Computed values

crystal; space group; case; method; remark; result; observed
MnFe3; Pmma; +1.5% uniaxial strain along [100]; PBEsol; -; net moment 1.78 μB per atom; -
MnP-type SV; -; biaxially strained by -2.4% in the (010) plane; PBEsol; -; volume 12.7 Å³ per atom; unstrained SV (Pnma): volume = 14.11 Å³/atom (diffraction)
tetragonal O4Os; #121; under 2 GPa; rev-vdW-DF2; -; hole mass (harmonic mean over directions) 3.652 m_e; -
Co2WGe2; I4/mmm; -; RPA@PBEsol; doubtful: it includes the strain energy of another functional's geometry; energy of formation 0.33 eV per atom; -
Cd2AlIn3S8; R-3m; -; BEEF-vdW; doubtful: it includes the strain energy of another functional's geometry; energy of formation -0.72 eV per atom; -
tetragonal BaCu2O2; #141; -1% uniaxial deformation along [100]; rigid-ion Morse (force field); -; "energy relative to the unstrained cell 0.430 meV/atom; uniaxial stress, positive in tension -0.871 GPa"; -
LaPtSn2; P21/m; -; MN15-L; -; density of states within about 0.2 eV of the Fermi level 0.354 states/eV per atom; -
hexagonal NiRh3; #194; under 8 GPa; PBEsol+DMFT; -; "largest lasting moment of a d shell in the paramagnet 0.291 μB; largest instantaneous moment of a d shell 1.298 μB; mass enhancement of the quasiparticles 1.474"; -